Simulation summary

Formula & Space group & Method & Result & measured \\
\hline
H$_{2}$NaO$_{4}$V & Fdd2 & GW (G₀W₀@r2SCAN) & calculated band gap 6.7 eV & - \\
F$_{4}$Li$_{2}$Sn & C2/m & r2SCAN+rVV10 & magnetic moment 0.0 μB per atom & - \\
B$_{5}$Li$_{5}$O$_{16}$Si$_{3}$ & P-4 & r²SCAN & formation energy -2.7 eV per atom & - \\
cubic zirconium oxide sulfide & - & rev-vdW-DF2 & formation energy -2.7 eV per atom & - \\
thallium tetrafluoroaluminate (TlAlF$_{4}$) & Cmcm & HSE & volume 15 Å³ per atom & TlAlF4 (P4/mmm): volume 13.87 Å³/atom (diffraction) \\
Sr2Cd & I4/mmm & r²SCAN & density 3.94 g/cm³; energy above competing phases -4 meV/atom; cohesive energy 1.79 eV/atom; states at Fermi level 0.82 per eV per atom & - \\
trinickel boride (Ni$_{3}$B) & Pnma & r²SCAN & spin polarisation of the current, negative for the minority spin 0.0 %; lowest plasma frequency of any direction 2.73 eV; highest plasma frequency of any direction 3.82 eV; resistivity times mean free path 10.9 10⁻¹⁶ Ω m²; resistivity times mean free path, along the best axis 8.8 10⁻¹⁶ Ω m²; resistivity times mean free path, along the worst axis 17.1 10⁻¹⁶ Ω m² & - \\
Bi4HgSe7 & C2/m & r2SCAN+rVV10 & volume 29 Å³ per atom & - \\
Br$_{2}$Ge$_{2}$ILa$_{3}$ & C2/m & r2SCAN+rVV10 & volume 31 Å³ per atom & - \\
BrFPd & P2/c & optB86b-vdW & volume 21 Å³ per atom & - \\
BiBr$_{6}$Y & R3 & r2SCAN+rVV10 & density 4.66 g/cm³; energy above competing phases -1 meV/atom; cohesive energy 3.45 eV/atom & - \\
Be$_{2}$Nb$_{2}$Si & Fdd2 & r²SCAN & magnetic moment 0.0 μB per atom & - \\